r2SCAN+rVV10 predicts that monoclinic In2USnTe4 (No. 10) has a volume of 33.2 Å³ per atom.
DFT (r2SCAN) predicts that orthorhombic RuPtGaAl (No. 47) has a volume of 13.8 Å³ per atom.
DFT (r2SCAN) predicts that orthorhombic BaCaSn2O6 (No. 31) has a volume of 13.4 Å³ per atom.
DFT (r2SCAN) gives tetragonal Mg2IrCu (No. 123) a volume of 14.8 Å³ per atom.
r2SCAN+rVV10 predicts that rhombohedral K3Pa3PuTe8 (No. 166) has a volume of 37.8 Å³ per atom.
DFT (r2SCAN) gives tetragonal Rh4Pd5Ge4 (No. 87) a volume of 14.7 Å³ per atom.
DFT (r2SCAN) gives Ti4AuSi4 (C2/m) a volume of 15.2 Å³ per atom.
DFT (r2SCAN) gives rhombohedral Sc2Hf3Zn2 (No. 160) a volume of 20.3 Å³ per atom.
DFT (r2SCAN) gives hexagonal Zr6MnTe2 (No. 189) a volume of 21.6 Å³ per atom.
r2SCAN+rVV10 gives triclinic (C6H12N10)Cl2 (No. 2) a volume of 10.0 Å³ per atom. Experiment gives it a volume of 10.28 Å³/atom (173 K, diffraction).
r2SCAN+rVV10 gives triclinic FrTlAs (No. 2) a volume of 38.6 Å³ per atom.
DFT (r2SCAN) gives monoclinic Zr2Pd3Zn2 (No. 12) a volume of 17.0 Å³ per atom.
r2SCAN+rVV10 gives W3MoTe2Se4S2 (P3m1) a volume of 21.1 Å³ per atom.
DFT (r2SCAN) predicts that hexagonal TiCoGe (No. 189) has a volume of 13.7 Å³ per atom.
DFT (r2SCAN) gives orthorhombic LaPdGa2 (No. 65) a volume of 21.4 Å³ per atom.
r2SCAN+rVV10 gives monoclinic Cs3Sm2BiTe6 (No. 12) a volume of 40.3 Å³ per atom.